compound	symmetry	functional	result	measured
monoclinic C10H4N4S4	P21/c	r2SCAN+rVV10	energy above hull 258 meV/atom; cohesive energy 5.21 eV/atom; density 1.84 g/cm³	-
monoclinic Ag3Au6Ti	P21/m	DFT-r2SCAN	sizes of spin moments (with spin-orbit coupling, Ti) 0.73 μB	-
orthorhombic Ga8Pd3Y3	Immm	DFT-r2SCAN	unscreened plasma energy of free electrons 3.17 eV; least unscreened plasma energy over polarisations 2.84 eV; lowest plasmon 14.24 eV; sunlight absorbed by an opaque piece 42 %; daylight through a 10 nm film 18 %; width of hyperbolic range 0.00 eV	-
cubic RhSnV	F-43m	DFT-r2SCAN	theoretical least direct gap 1.08 eV; theoretical band gap with spin-orbit coupling 0.57 eV	-
rhombohedral cadmium sulphide	R3m	r2SCAN+rVV10	volume 25.0 Å³ per atom	CdS (F-43m): volume 24.81 Å³/atom (diffraction)
rhombohedral Cs2F12Ga3Li	R-3m	DFT-HSE06	theoretical band gap 8.04 eV	-
monoclinic AlGa6Pd	C2/m	DFT-r2SCAN	mean Bader basin volume (Pd) 20.0 Å³; mean Bader basin volume (Ga) 18.6 Å³; mean Bader basin volume (Al) 8.9 Å³	-
monoclinic C6NbTa2Ti3	C2/m	DFT-r2SCAN	unscreened plasma energy of free electrons 5.90 eV; least unscreened plasma energy over polarisations 5.64 eV; lowest plasmon 11.51 eV; sunlight absorbed by an opaque piece 47 %; daylight through a 10 nm film 45 %; width of hyperbolic range 0.00 eV	-
Rb2NaCeBr6	P21/c	r2SCAN+U	field gradient Vzz (Rb) -1.22 ×10²¹ V/m²; field gradient's asymmetry (Rb) 0.20; quadrupole coupling size (Rb) 3.93 MHz; highest NQR line (Rb) 1.98 MHz; field gradient Vzz (Na) -0.134 ×10²¹ V/m²; field gradient's asymmetry (Na) 0.87	-
monoclinic C8H14	P21/c	DFT-HSE06	theoretical least direct gap 6.02 eV; theoretical band gap with spin-orbit coupling 5.84 eV	-
monoclinic C14H10ClN3Pt	C2/c	DFT-HSE06	theoretical least direct gap 2.64 eV; theoretical band gap with spin-orbit coupling 2.60 eV; theoretical least direct gap with spin-orbit coupling 2.63 eV	-
triclinic Cl6K2TlV	P-1	r2SCAN+U+rVV10	mean Bader basin volume (K) 22.6 Å³; mean Bader basin volume (Tl) 31.5 Å³; mean Bader basin volume (V) 9.3 Å³; mean Bader basin volume (Cl) 32.5 Å³	-
monoclinic Au5PdZr6	C2/m	DFT-r2SCAN	energy of formation -0.55 eV per atom	-
Ca3Pt7Si4	C2/m	DFT-r2SCAN	absorption of a small sphere in water (400 to 700 nm) 16 μm²/μm³; absorption of a small sphere in water (700 to 1350 nm) 5.4 μm²/μm³	-
rhombohedral Br6In2NaPb	R3	r2SCAN+rVV10	hole mass (in the ab plane) 0.74 m_e; hole mass (along c) 4.1 m_e	-
rhombohedral C21H21OP	R3	r2SCAN+rVV10	energy above hull 124 meV/atom; cohesive energy 5.04 eV/atom; density 1.29 g/cm³	-
cubic Au3Te4Zr	P-43m	r2SCAN+rVV10	interband ε2 (3 eV) 8.7; interband ε2 (5 eV) 6.2	-
monoclinic AgBSe2	C2/c	r2SCAN+rVV10	elastic constant (C44) 13.4 GPa; elastic constant (C55) 32.5 GPa; elastic constant (C66) 17.1 GPa; elastic constant (C15) -19.5 GPa; elastic constant (C25) -9.9 GPa; elastic constant (C35) -30.7 GPa	-
rhombohedral IrMn3Zr2	R-3m	DFT-r2SCAN	permittivity at 633 nm (ε1) 3.0; permittivity at 633 nm (ε2) 27	-
orthorhombic AlGa2Ti2	Cmc21	DFT-r2SCAN	states at the Fermi level per eV per atom of its element (Ti 3d) 1.07; states at the Fermi level per eV per atom of its element (Ga 4s) 0.021; states at the Fermi level per eV per atom of its element (Ga 4p) 0.15; states at the Fermi level per eV per atom of its element (Al 3p) 0.14	-
rhombohedral CuRh3Sr2	R-3m	DFT-r2SCAN	bulk modulus 100 GPa	-
tetragonal Al6Au2Ba2Si3	I4mm	DFT-r2SCAN	permittivity at 633 nm (ε1) 4.8; permittivity at 633 nm (ε2) 23	-
hexagonal C2GeSbTi4	P-6m2	DFT-r2SCAN	elastic constant (C11) 259 GPa; elastic constant (C12) 110 GPa; elastic constant (C13) 93.7 GPa; elastic constant (C33) 281 GPa; elastic constant (C44) 111 GPa	-
rhombohedral Al3FeHf2	R-3m	DFT-r2SCAN	sizes of spin moments (with spin-orbit coupling, Hf) 0.17 μB; sizes of spin moments (with spin-orbit coupling, Fe) 2.46 μB; net spin moment (with spin-orbit coupling) 1.85 μB per formula unit	-
Zn2P2S6	C2/m	r2SCAN+rVV10	electrons per atom (filled shells, Zn 3d) 10; band centre from the valence band top (filled shells, Zn 3d) -6.35 eV; electrons per atom (filled shells, P 3p) 2.9; electrons per atom (filled shells, S 3p) 4.7; band centre from the valence band top (filled shells, S 3p) -2.84 eV	-
cubic Co2MnV	Fm-3m	DFT-r2SCAN	theoretical band gap 0.00 eV	-
orthorhombic Mg2Pt5Si3	Cmc21	DFT-r2SCAN	states at the Fermi level 0.26 per eV per atom	-
tetragonal HfMo2Nb	P4/mmm	DFT-r2SCAN	field gradient Vzz (Hf) -0.56 ×10²¹ V/m²; field gradient's asymmetry (Hf) 0.00; quadrupole coupling size (Hf) 45.6 MHz; highest NQR line (Hf) 9.78 MHz; field gradient Vzz (Nb) 0.16 ×10²¹ V/m²; field gradient's asymmetry (Nb) 0.00	-
hexagonal Fe2Ga9Sr	P6/mmm	DFT-r2SCAN	absorption of a small sphere in water (400 to 700 nm) 8.2 μm²/μm³; absorption of a small sphere in water (700 to 1350 nm) 2.7 μm²/μm³	-
NaTl-type lithium aluminide	-	DFT-r2SCAN	mean Bader charge (Li) 0.85 e; mean Bader charge (Al) -0.85 e	-
monoclinic CuO14P4Sc2	P21/c	DFT-r2SCAN	bulk over shear modulus 1.43; longitudinal sound speed 5.99 km/s; transverse sound speed 3.60 km/s; mean sound speed 3.98 km/s; Debye temperature 494 K; minimum lattice thermal conductivity 1.3 W/(m K)	-
Y4Bi3	I-43d	r2SCAN+rVV10	electrons per atom (filled shells, Y 4d) 2.1; band centre from the Fermi level (filled shells, Y 4d) -2.31 eV; electrons per atom (filled shells, Bi 6s) 1.6; band centre from the Fermi level (filled shells, Bi 6s) -11.50 eV; electrons per atom (filled shells, Bi 6p) 3.8; band centre from the Fermi level (filled shells, Bi 6p) -3.07 eV	-